Simulation summary

NbReMo2Se8 in Pmm2, +3% biaxial strain in the (010) plane, other dimensions held
functional: r2SCAN+rVV10
mean density of states in a window of roughly ±0.4 eV centred on EF: 0.398 states/eV per atom
E(ε) − E(0): 23.05 meV atom⁻¹
mean in-plane stress σ∥ (positive = tensile): 5.693 GPa

Zr4AuIn in P2/m
functional: LAK
mean density of states in a window of roughly ±0.4 eV centred on EF: 0.819 states/eV per atom

NbW3Se7Te in P3m1
functional: r2SCAN+SOC
mean density of states in a window of roughly ±0.4 eV centred on EF: 0.253 states/eV per atom

YRhC2 in C2
functional: HSE12+SOC
mean density of states in a window of roughly ±0.4 eV centred on EF: 0.101 states/eV per atom

1T-chromium diselenide
functional: BEEF-vdW
mean density of states in a window of roughly ±0.4 eV centred on EF: 0.604 states/eV per atom
spin polarization near the Fermi level: 65.45 %
largest local magnetic moment (spin contribution): 2.603 μB

TaRhAuMn in I-4m2
functional: MN15-L
mean density of states in a window of roughly ±0.4 eV centred on EF: 0.450 states/eV per atom
largest local magnetic moment (spin contribution): 4.005 μB

YRu6P4 in P-6m2
functional: DFT (PBEsol)
mean density of states in a window of roughly ±0.4 eV centred on EF: 0.471 states/eV per atom
Voigt–Reuss–Hill shear modulus: 118.5 GPa
isotropic Young's modulus in the Voigt–Reuss–Hill (VRH) scheme: 308.2 GPa
elastic constant C11: 433.0 GPa
elastic constant C12: 158.9 GPa
elastic constant C13: 191.8 GPa

TaRuCoPt in P2/m
functional: DFT-LDA
mean density of states in a window of roughly ±0.4 eV centred on EF: 0.816 states/eV per atom

Hf2Mo3VC6 in P3m1
functional: HSE06 hybrid DFT
mean density of states in a window of roughly ±0.4 eV centred on EF: 0.309 states/eV per atom

BaCaAu2Zn2 in C2/m
functional: r2SCAN meta-GGA
mean density of states in a window of roughly ±0.4 eV centred on EF: 0.567 states/eV per atom

AlCd in P-3m1, 4 + 4 superlattice
functional: HSE06 hybrid DFT
remark: doubtful: differences from other cells or methods may come from unequal k-meshes, smearings or other settings
mean density of states in a window of roughly ±0.4 eV centred on EF: 0.337 states/eV per atom

YC2 in Cmmm
functional: r2SCAN+SOC
remark: doubtful: the cells may differ in a second way, such as a distortion that only some of them made, so their differences needn't come from the stated change
mean density of states in a window of roughly ±0.4 eV centred on EF: 0.298 states/eV per atom

Sc6Sn2SiTe3 in C2/m, at 0.5 GPa
functional: revTPSS
mean density of states in a window of roughly ±0.4 eV centred on EF: 0.319 states/eV per atom

Zr3Ti5N4 in Imm2
functional: HSE06 hybrid DFT
mean density of states in a window of roughly ±0.4 eV centred on EF: 0.352 states/eV per atom
Voigt–Reuss–Hill shear modulus: 115.3 GPa
isotropic Young's modulus in the Voigt–Reuss–Hill (VRH) scheme: 291.6 GPa
maximum phonon frequency at Γ (simulation cell): 614.8 cm⁻¹
E_mix (ref. Zr2N and Ti2N, both P42/mnm): 51.06 meV atom⁻¹
ν_VRH: 0.265

Sn5PbC4Ge2 in P1
functional: DFT (PBEsol)
mean density of states in a window of roughly ±0.4 eV centred on EF: 0.122 states/eV per atom
Voigt–Reuss–Hill shear modulus: 52.10 GPa
isotropic Young's modulus in the Voigt–Reuss–Hill (VRH) scheme: 130.7 GPa
maximum phonon frequency at Γ (simulation cell): 566.8 cm⁻¹
E_mix (ref. Pb3C2Ge and Sn3C2Ge, both Imm2): 4.601 meV atom⁻¹
ν_VRH: 0.254

Mo2Ge in P-31m
functional: DFT-LDA
remark: doubtful: it relaxed to a cell whose proportions differ from the given one's by over 8%
mean density of states in a window of roughly ±0.4 eV centred on EF: 0.592 states/eV per atom

HfZrSnSe5Te in Cm
functional: DFT-LDA
mean density of states in a window of roughly ±0.4 eV centred on EF: 0.234 states/eV per atom

A15 Mo3Al in Pm-3n
functional: DFT (PBEsol)
mean density of states in a window of roughly ±0.4 eV centred on EF: 0.431 states/eV per atom
Voigt–Reuss–Hill shear modulus: 130.4 GPa
isotropic Young's modulus in the Voigt–Reuss–Hill (VRH) scheme: 331.4 GPa
elastic constant C11: 461.9 GPa
elastic constant C12: 129.8 GPa
elastic constant C44: 110.9 GPa

Ti2NbTa3N6 in R3, on the lattice of Ti2NbMo3N6
functional: DFT (PBEsol)
mean density of states in a window of roughly ±0.4 eV centred on EF: 0.362 states/eV per atom

Ca2Os2Si2C in C2/m
functional: DFT-LDA
mean density of states in a window of roughly ±0.4 eV centred on EF: 0.367 states/eV per atom

Sr3Cu2O5 in Immm
functional: HSE06 hybrid DFT
mean density of states in a window of roughly ±0.4 eV centred on EF: 0.154 states/eV per atom

Hf2ZrCo3Ni3Ga3 in Imm2
functional: AM05
mean density of states in a window of roughly ±0.4 eV centred on EF: 0.815 states/eV per atom
largest local magnetic moment (spin contribution): 0.000 μB

Sr2Ir2AlSi in P4mm
functional: DFT-LDA
mean density of states in a window of roughly ±0.4 eV centred on EF: 0.497 states/eV per atom

MnRu2Sb in R-3m
functional: N12
mean density of states in a window of roughly ±0.4 eV centred on EF: 0.609 states/eV per atom
largest local magnetic moment (spin contribution): 3.381 μB
lab value: MnRu2Sb (Fm-3m): ordered moment = 4.4 μB (for Mn, neutron diffraction)

N2Te3O in Cc
functional: DFT-LDA
mean density of states in a window of roughly ±0.4 eV centred on EF: 0.245 states/eV per atom

Nb2VWAl2 in C2/m
functional: LDA (VWN)
mean density of states in a window of roughly ±0.4 eV centred on EF: 0.796 states/eV per atom

BaNi2Ge2O7 in I4/mmm
functional: AM05
remark: not the ground state
mean density of states in a window of roughly ±0.4 eV centred on EF: 0.342 states/eV per atom
spin polarization near the Fermi level: 4.82 %
largest local magnetic moment (spin contribution): 1.438 μB

Nb4ZrS9Te in P3m1
functional: DFT-LDA
mean density of states in a window of roughly ±0.4 eV centred on EF: 0.516 states/eV per atom

Pd6HfSn in Fm-3m
functional: HSE12s
mean density of states in a window of roughly ±0.4 eV centred on EF: 0.165 states/eV per atom

Zr6CN5 in P4/mmm
functional: HSE06 hybrid DFT
mean density of states in a window of roughly ±0.4 eV centred on EF: 0.254 states/eV per atom

LiIrNiGa in Imm2
functional: HSE06 hybrid DFT
mean density of states in a window of roughly ±0.4 eV centred on EF: 0.258 states/eV per atom

ZrTi5O3 in P31m
functional: SCAN
mean density of states in a window of roughly ±0.4 eV centred on EF: 0.365 states/eV per atom